First-principles data

MACE-MPA-0 (machine-learned potential) gives IrNiSi₂ [Pmc2₁, orthorhombic] (remark: without LO-TO splitting) a highest zone-center phonon of 403 cm⁻¹.

DFT-PBEsol gives TiVNi [I4mm, tetragonal] (remark: without LO-TO splitting) a highest zone-center phonon of 286 cm⁻¹.

DFT-PBEsol gives Ca₂LaRuO₆ [P-1, triclinic] (at the lattice parameters of Ba₂LaRuO₆) (remark: doubtful: the cells may differ in a second way, such as a distortion that only some of them made, so their differences needn't come from the stated change; without LO-TO splitting) a highest zone-center phonon of 616 cm⁻¹.

DFT (LDA) predicts that B₂Cl₃I₃ [P-6, hexagonal] (pressure: 1.5 GPa) (remark: without LO-TO splitting) has a highest zone-center phonon of 928 cm⁻¹.

DFT-PBEsol predicts that TiAl [Fd-3m, cubic] (remark: without LO-TO splitting) has a highest zone-center phonon of 298 cm⁻¹.

LC-ωPBE predicts that HfSn₂O₆ [P-31m, trigonal] (+2.4% [0001] uniaxial strain, lateral dimensions fixed) (remark: without LO-TO splitting) has a highest zone-center phonon of 736 cm⁻¹.

r2SCAN+D3(BJ) predicts that GaSbOS2 [P4/nmm] (remark: without LO-TO splitting) has a highest zone-center phonon of 574 cm⁻¹.

optB88-vdW gives HfIn₂Tl [I-4m2, tetragonal] (remark: without LO-TO splitting) a highest zone-center phonon of 139 cm⁻¹.

PET-MAD-S 1.6 (machine-learned potential) predicts that Rb₃CuI₂ [Immm, orthorhombic] (at the lattice parameters of Rb₃AuI₂) (remark: without LO-TO splitting) has a highest zone-center phonon of 89 cm⁻¹.

DFT-r2SCAN predicts that KLaPo₂ [P6₃/mmc, hexagonal] (remark: without LO-TO splitting) has a highest zone-center phonon of 138 cm⁻¹.

rVV10 gives AsSBr [P-1, triclinic] (pressure: 2 GPa) (remark: without LO-TO splitting) a highest zone-center phonon of 314 cm⁻¹.

DFT (LDA) gives GeSi₃ [I-42d, tetragonal] (-3% uniaxial deformation along [100]) (remark: without LO-TO splitting) a highest zone-center phonon of 508 cm⁻¹. In experiments on Si0.75Ge0.25 (diamond-type random alloy, Fd-3m), the highest zone-centre phonon is 502 cm⁻¹ (film, 300 K, Raman scattering).

DFT-PBEsol gives PdNi₂Al [P4/mmm, tetragonal] (-1% uniaxial deformation along [001]) (remark: without LO-TO splitting) a highest zone-center phonon of 309 cm⁻¹.

DFT-PBEsol gives Mo₂CSi [Pmn2₁, orthorhombic] (remark: without LO-TO splitting) a highest zone-center phonon of 698 cm⁻¹.

DFT-PBEsol predicts that KNaZn₂P₂ [P4mm, tetragonal] (at the lattice parameters of RbNaZn₂P₂) (remark: without LO-TO splitting) has a highest zone-center phonon of 289 cm⁻¹.

DFT-HSE06 predicts that Ti2SiC [P4/mmm] (remark: without LO-TO splitting) has a highest zone-center phonon of 558 cm⁻¹.